Computed values

| Crystal | Space group | System | measured | Theory | Remark | Result |
|---|---|---|---|---|---|---|
| GaSCl | R3m | - | - | HSE06+D3 | - | calculated direct gap E$_g$,dir 3.930 eV |
| zinc blende magnesium telluride | - | -4.5% uniaxial strain parallel to [111] | unstrained MgTe (F-43m): band gap 3.5 eV (quoted in the Experimental column of Table 1) | hybrid DFT (HSE06) | - | calculated direct gap E$_g$,dir 3.056 eV; strain energy per atom 10.30 meV atom⁻¹; uniaxial tensile stress (negative in compression) -2.076 GPa |
| C$_8$H$_{14}$O$_6$Se$_2$ | P-1 | - | - | r2SCAN+D3(BJ) | - | calculated direct gap E$_g$,dir 4.867 eV |
| CuCd$_2$GaTe$_4$ | I-42m | - | - | HSE03 | - | calculated direct gap E$_g$,dir 1.115 eV |
| InGaAlTe$_3$ | Cm | - | - | HSE06+D3 | - | calculated direct gap E$_g$,dir 1.894 eV |
| monochlorogermane | Cmc2$_1$ | pressure: 1 GPa | - | HSE06+D3 | - | calculated direct gap E$_g$,dir 6.185 eV |
| C9H11NO3 | P1 | - | - | evGW0@r2SCAN | - | calculated direct gap E$_g$,dir 6.335 eV |
| KTlO | C2/m | - | - | hybrid DFT (HSE06) | - | calculated direct gap E$_g$,dir 2.580 eV |
| SrCaMgPAs | Cmc21 | +1.2% biaxial strain in the (100) plane | - | PBEsol+D3(BJ) | - | calculated direct gap E$_g$,dir 1.456 eV |
| MgZn$_4$S$_4$Te | Imm2 | - | - | DFT (r2SCAN) | - | calculated direct gap E$_g$,dir 1.710 eV |
| MgBeZn4S6 | Cm | +2% uniaxial strain along [100] | - | hybrid DFT (HSE06) | - | calculated direct gap E$_g$,dir 3.776 eV; hole conductivity effective mass (directional harmonic mean) 0.597 m_0; strain energy per atom 2.097 meV atom⁻¹; uniaxial tensile stress (negative in compression) 1.839 GPa |
| W$_4$S$_4$Te$_3$Se | Cm | - | - | rMS-RPBEl | doubtful: the gap is so narrow that the bands may be crossed or inverted | calculated direct gap E$_g$,dir 0.186 eV |
| NaLiZnSe2 | P3m1 | - | - | TASK | - | calculated direct gap E$_g$,dir 2.723 eV |
| Cd$_3$SnSeTe$_3$ | R3m | constrained to the Pb$_3$SnSeTe$_3$ lattice | - | DFT (r2SCAN) | doubtful: the gap is so narrow that the bands may be crossed or inverted | calculated direct gap E$_g$,dir 0.165 eV |
| CH$_3$N$_3$O$_2$Se | P-1 | - | - | mBJ | - | calculated direct gap E$_g$,dir 4.794 eV |
| Mg$_3$Al$_2$P$_4$ | C2/c | pressure: 1.5 GPa | - | DFT (r2SCAN) | - | calculated direct gap E$_g$,dir 1.859 eV |
| C12H4F4Cl2Se2 | P-1 | -1.5% uniaxial strain along [010] | - | HSE06+D3 | - | calculated direct gap E$_g$,dir 2.602 eV; hole conductivity effective mass (directional harmonic mean) 1.057 m_0; strain energy per atom 0.510 meV atom⁻¹; uniaxial tensile stress (negative in compression) -0.761 GPa |
| C$_{10}$H$_8$Br$_2$Cl$_2$Sb$_2$Pt | P-1 | - | - | HSE06+D3(BJ) | - | calculated direct gap E$_g$,dir 0.888 eV |
| NbOCl2 | C2/m | - | - | DD-r2SCANH | - | calculated direct gap E$_g$,dir 2.324 eV |
| Ag$_3$HfBr$_7$ | Cm | - | - | SCAN+rVV10 | - | calculated direct gap E$_g$,dir 2.727 eV |
| C4H10N2O2 | Pnma | +1.6% biaxial strain in the (100) plane, other dimensions held | - | revPBE0 | - | calculated direct gap E$_g$,dir 6.938 eV |
| Mg2Cu4SiGeS6Se2 | Cm | at 10 GPa | - | DSH | - | calculated direct gap E$_g$,dir 2.970 eV |
| Cd$_6$S$_3$Se$_2$Te | R3m | - | - | hybrid DFT (HSE06) | - | calculated direct gap E$_g$,dir 0.786 eV |
| Rb$_2$TlBr$_3$ | Immm | - | - | RS-DDH | - | calculated direct gap E$_g$,dir 5.699 eV |
| BaYBS$_4$ | C2/m | constrained to the BaBiBS$_4$ lattice | - | hybrid DFT (HSE06) | - | calculated direct gap E$_g$,dir 2.790 eV |
| Y$_2$Ga$_4$ScAlN$_8$ | Amm2 | -2% uniaxial strain parallel to [001] | - | HLE16 | - | calculated direct gap E$_g$,dir 2.682 eV |
| RbKNaP | P6$_3$mc | - | - | DFT (r2SCAN) | - | calculated direct gap E$_g$,dir 0.710 eV |
| C$_4$H$_6$N$_4$O$_3$S$_2$ | P-1 | biaxial ε$_∥$ = -0.5%, (100) plane | - | HSE06+D3(BJ) | - | calculated direct gap E$_g$,dir 4.497 eV |
| PbGaBO4 | Pnma | - | - | PBEsol+D3(BJ) | - | calculated direct gap E$_g$,dir 3.261 eV |
| Mg$_2$Zn$_3$S$_5$ | Imm2 | +0.5% uniaxial strain parallel to [010] | - | GLLB-SC | - | calculated direct gap E$_g$,dir 4.280 eV |
| ditantalum pentoxide | C2/m | biaxial ε$_∥$ = -1.5%, (010) plane | unstrained Ta2O5 (Amm2): band gap 4.0 eV (powder, diffuse reflectance) | hybrid DFT (HSE06) | - | calculated direct gap E$_g$,dir 4.874 eV; hole conductivity effective mass (directional harmonic mean) 1.237 m_0 |
| tellurium | P4$_1$ | - | Te (P3121): band gap 0.33 eV (0 K) | HSE06+D3(BJ) | - | calculated direct gap E$_g$,dir 0.836 eV |